Calculated properties

Formula; Space group; System; Theory; Remark; Result; expt.
Ba5YO6; C2/m, #12; -; v2-sregTM; -; calculated band-gap energy 0.00 eV; -
TiRh6Ga; P4/mmm, #123; -; PET-OMat-S (machine-learned potential); without LO-TO splitting; highest phonon wavenumber at q = 0 (without LO–TO splitting) 219 1/cm; -
YMn2O6; P-31m; -; r2SCAN meta-GGA; -; calculated band-gap energy 0.00 eV; -
Sc2MnCuGa4; Amm2; -; DFT-LDA; -; total magnetic moment per atom 0.28 μB/atom; -
Mn3N; P-6m2, #187; -; r2SCAN meta-GGA; -; "density of states N(E) averaged over approximately EF ± 0.2 eV 0.642 states/eV per atom; mean magnitude of the group velocity on the Fermi surface 3.512 10⁵ m/s"; -
Co3GeO4; I-42m, #121; -; HSE06 hybrid DFT; -; "density of states N(E) averaged over approximately EF ± 0.2 eV 0.226 states/eV per atom; DOS spin polarization near EF -78.60 %; largest single-site spin moment (m_max) 2.395 Bohr magnetons"; -
MgZn5O6; C222; -0.8% biaxial strain in the (010) plane; vdW-DF-cx; -; mh* (harmonic average over directions) 0.571 m_0; -
Pb2Hg2SSe3; R3m; -; DFT (PBEsol); -; average volume per atom 31.9 Å3/atom; -
Si5Ge4Sn; Imm2, #44; under uniaxial strain of -1.2% in the [001] direction; r2SCAN meta-GGA; -; "energy relative to the unstrained structure 1.144 meV/atom; σ (uniaxial, tension positive) -1.300 GPa"; -
CdHgV2O6; P1; -; PET-OMat-S (machine-learned potential); -; energy per atom referenced to the P1-ordered phase with 100% unlike pairs 9.882 meV/atom; -
W2Mo2CrN5; P3m1; P3m1 order with 9% unlike pairs; DFT (PBEsol); -; density of states N(E) averaged over approximately EF ± 0.4 eV 0.634 states/eV per atom; -
Pb5Sn2Te7; Immm, #71; Immm configuration, 43% heteroatomic pairs; HSE06 hybrid DFT; -; calculated band-gap energy 0.77 eV; -
CdHg2Zn2S5; C2221, #20; -; DFT (PBEsol); -; electron band mass 0.07 m_0; -
C14H8Se2; P21/c, #14; in the C14H8S2 lattice; r2SCAN+D3(BJ); -; "nearest-neighbor distance averaged over all atoms 1.225 angstrom; avg. NN distance at the Se site (2 neighbors) 1.877 angstrom"; -
CoAg2Cu; P4/mmm; -; DFT-LDA; -; "density of states N(E) averaged over approximately EF ± 0.2 eV 0.952 states/eV per atom; largest single-site spin moment (m_max) 1.703 Bohr magnetons"; -
Hf3ZrSi2Te2; P3m1, #156; -; MS-B86bl; -; E_form -0.76 eV/atom; -
GdBi2O4Cl; P4/mmm, #123; -; LDA (VWN); -; calculated band-gap energy 0.74 eV; band gap = 2.34 eV (powder, diffuse reflectance)
1T-palladium diselenide; -; relaxed from the octahedral 1T phase; r2SCAN meta-GGA; doubtful: it includes the strain energy of another functional's geometry; energy per atom referenced to the Pnnm structure -31.83 meV/atom; -
Au4Cu3In; I4/mmm; +0.8% uniaxial strain along [100]; DFT (PBEsol); doubtful; energy relative to the unstrained structure 0.167 meV/atom; -
HfMnAuRh; F-43m, #216; -; r2SCAN meta-GGA; -; "density of states N(E) averaged over approximately EF ± 0.2 eV 0.565 states/eV per atom; mean magnitude of the group velocity on the Fermi surface 6.225 10⁵ m/s; DOS spin polarization near EF -14.10 %; Voigt–Reuss–Hill shear modulus 28.95 GPa; E_VRH 82.04 GPa; c11 174.3 GPa"; -
ScF3 (scandium fluoride); P63/mmc, #194; -; SevenNet-0 (machine-learned potential); -; E_form -3.65 eV/atom; ScF3 (ReO3 type, Pm-3m): formation enthalpy = -1585.3 kJ/mol (298 K)
ScFe5; P6/mmm, #191; -; MS-B86bl; -; "density of states N(E) averaged over approximately EF ± 0.2 eV 0.853 states/eV per atom; DOS spin polarization near EF 1.08 %; largest single-site spin moment (m_max) 2.375 Bohr magnetons"; -
Ga2B2N3P; R3m, #160; -; r2SCAN meta-GGA; -; "a-axis lattice constant 3.064 angstrom; lattice constant c 30.18 angstrom; crystal density 4.752 g/cc; nearest-neighbor distance averaged over all atoms 1.724 angstrom"; -
Si3As4; P-43m, #215; under uniaxial strain of -4.5% in the [111] direction; DFT-LDA; -; calculated band-gap energy 0.22 eV; -
Zr2Ta3Cr; R-3m; -1.2% uniaxial strain along [1-100]; PBEsol+DMFT; -; "largest long-lived d-shell local moment in the paramagnetic state 0.640 Bohr magnetons; largest instantaneous d-shell magnetic moment 2.047 Bohr magnetons; quasiparticle mass enhancement 1.157"; -
Cr7Ge; Pm-3, #200; +2% (111) biaxial strain; mBEEF; -; calculated band-gap energy 0.00 eV; -
NO2; P21/c; -; r2SCAN+D3(BJ); -; "Voigt–Reuss–Hill shear modulus 7.17 GPa; E_VRH 18.28 GPa; Poisson's ratio (Voigt–Reuss–Hill average) 0.274"; -
KHfCl3; P63/mmc, #194; -; DFT (PBEsol); doubtful; density of states N(E) averaged over approximately EF ± 0.2 eV 0.374 states/eV per atom; -
CSe2 (carbon diselenide); P42/mnm, #136; -; HSE06+D3; -; electron band mass 1.22 m_0; -
Ni9AuPb2; P4/mmm; -; SevenNet-l3i5 (machine-learned potential); -; "Voigt–Reuss–Hill shear modulus 55.90 GPa; E_VRH 149.6 GPa; c11 207.1 GPa; c12 123.6 GPa; c13 128.7 GPa; c33 205.6 GPa"; -
Na2H4InO4I; P4/nmm; -; DD-RSH-CAM; -; calculated band-gap energy 6.22 eV; -
CF5NS2; P-1, #2; at 3 GPa; sX-LDA; -; calculated band-gap energy 4.17 eV; -